{"compound": "InTe", "space_group": "I4/mcm, tetragonal", "method": "DFT-PBEsol", "unit-cell edge length a [Å]": 8.293, "length of lattice vector c [Å]": 7.084, "density [g/cm^3]": 6.610, "average distance from each atom to its closest neighbor [Å]": 3.001, "experiment": "a = 8.44, c = 7.13 Å (TlSe type), density 6.29 g/cm³ (298 K)"}
{"compound": "TiCoNi2Al2", "space_group": "Amm2", "method": "DFT-r2SCAN", "unit-cell edge length a [Å]": 4.058, "b [Å]": 4.049, "length of lattice vector c [Å]": 9.005, "density [g/cm^3]": 6.242, "average distance from each atom to its closest neighbor [Å]": 2.419, "distance from nickel to the closest atom in its first coordination shell [Å]": 2.394}
{"compound": "Rb3Fe2F9", "space_group": "P63/mmc, hexagonal", "method": "PBE+U", "unit-cell edge length a [Å]": 6.160, "length of lattice vector c [Å]": 14.89}
{"compound": "NbCd", "space_group": "Pmma, orthorhombic", "method": "DFT-r2SCAN", "unit-cell edge length a [Å]": 4.854, "b [Å]": 2.885, "length of lattice vector c [Å]": 5.445, "density [g/cm^3]": 8.943, "average distance from each atom to its closest neighbor [Å]": 2.813, "distance from cadmium to the closest atom in its first coordination shell [Å]": 2.859}
{"compound": "Al2GeSiO7", "space_group": "Cm, monoclinic", "system": "-1.5% (001) biaxial strain", "method": "DFT-PBEsol", "unit-cell edge length a [Å]": 6.256, "b [Å]": 7.720, "length of lattice vector c [Å]": 4.967, "density [g/cm^3]": 3.905, "average distance from each atom to its closest neighbor [Å]": 1.703, "distance from silicon to the closest atom in its first coordination shell [Å]": 1.590}
{"compound": "zircon (ZrSiO4)", "method": "DFT-PBEsol", "unit-cell edge length a [Å]": 6.617, "length of lattice vector c [Å]": 5.979, "density [g/cm^3]": 4.651, "average distance from each atom to its closest neighbor [Å]": 1.714, "experiment": "a = 6.59, c = 5.94 Å (zircon), density 4.7 g/cm³ (zircon, 298 K)"}
{"compound": "CsHSO4", "space_group": "P21/c, monoclinic", "system": "-1% (100) biaxial strain", "method": "DFT-PBE", "unit-cell edge length a [Å]": 8.435, "b [Å]": 5.925, "length of lattice vector c [Å]": 11.20, "density [g/cm^3]": 3.137, "average distance from each atom to its closest neighbor [Å]": 1.585, "distance from oxygen to the closest atom in its first coordination shell [Å]": 1.030, "experiment": "CsHSO4 (P21/c): a = 8.214, b = 5.809, c = 10.984 Å (296 K, X-ray diffraction, on the paper's own axes); unstrained CsHSO4 (P21/c): density 3.352 g/cm³ (289 K)"}
{"compound": "Mn3VAs3", "space_group": "C2/m, monoclinic", "method": "DFT-PBE", "unit-cell edge length a [Å]": 13.54, "b [Å]": 3.444, "length of lattice vector c [Å]": 9.216, "β angle of the conventional unit cell [°]": 102.9}